Within DFT-PBEsol, Ga2Al2AsP3 (P3m1) is found to have a formation energy of -0.46 eV/atom.
Within hybrid DFT (HSE06), V4Mn2Ir5Ru (I4/mmm) (remark: doubtful: it relaxed to a cell whose proportions differ from the given one's by over 8%) is found to have a formation energy of -0.51 eV/atom.
Within DFT-PBEsol, TaW3B4 (Pmm2) is found to have a formation energy of -0.54 eV/atom.
Ba2MnZn2As2O2 (I4/mmm) was studied in optB88-vdW (remark: doubtful: it includes the strain energy of another functional's geometry), where its formation energy equals -1.45 eV/atom.
Within MS-PBEl, Y4Hf3ZrPb4 (C2/m) (remark: doubtful: it includes the strain energy of another functional's geometry) is found to have a formation energy of -0.43 eV/atom.
Sr3PBr3 (Pm-3m) was studied in DFT (r2SCAN), where its formation energy equals -2.17 eV/atom.
Within LAK, MgScAlO4 (Imma) (remark: doubtful: it includes the strain energy of another functional's geometry) is found to have a formation energy of -3.40 eV/atom.
Ga7P4Sb3 (R3m) was studied in r²SCAN+SOC (remark: doubtful: it includes the strain energy of another functional's geometry), where its formation energy equals -0.31 eV/atom.
ordered In0.4Ga0.6Sb (I-4m2) was studied in r²SCAN+D3(BJ), where its formation energy equals -0.19 eV/atom.
AuNiIn (F-43m) was studied in BEEF-vdW, where its formation energy equals 0.15 eV/atom.
Within TPSS, SrNbO3 (R-3c) is found to have a formation energy of -2.90 eV/atom.
MgHfIrAl (F-43m) was studied in DFT-PBEsol, where its formation energy equals -0.61 eV/atom.
silicon dioxide (SiO2) (C2/m) was studied in SevenNet-0 (machine-learned potential), where its formation energy equals -2.59 eV/atom. In the lab, SiO2 (P3121) shows a formation enthalpy of -910.9 kJ/mol (298 K, Kubaschewski thermochemical tables).
Fe2CuAl3 (P4/mmm) was studied in DFT (r2SCAN), where its formation energy equals -0.18 eV/atom.
BeHg3S4 (I-42m) was studied in WC, where its formation energy equals -0.38 eV/atom.
InBiO4 (Cmmm) was studied in SevenNet-l3i5 (machine-learned potential), where its formation energy equals -1.11 eV/atom.
Rb2Pd3Se4 (Fmmm) was studied in AM05, where its formation energy equals -0.71 eV/atom.
Within r²SCAN+D4, silicon ditelluride (SiTe2) (Ibam) is found to have a formation energy of -0.05 eV/atom.
ordered Cu2FeSi0.5Ge0.5S4 (Pm) was studied in hybrid DFT (HSE06), where its formation energy equals -0.63 eV/atom.
ordered Ga2SnTe0.5S0.5 (I-4) was studied in DFT (r2SCAN), where its formation energy equals -0.22 eV/atom.
HfGa5 (Cmmm) was studied in DFT-PBEsol, where its formation energy equals -0.20 eV/atom.
InGa6As7 (I-4m2) was studied in DFT (r2SCAN), where its formation energy equals -0.44 eV/atom.
Li3Ti3Ir3Sn2Si (Imm2) was studied in mBEEF, where its formation energy equals -0.83 eV/atom.
Ba2SrPbTe4 (P2/m) was studied in DFT (r2SCAN), where its formation energy equals -1.68 eV/atom.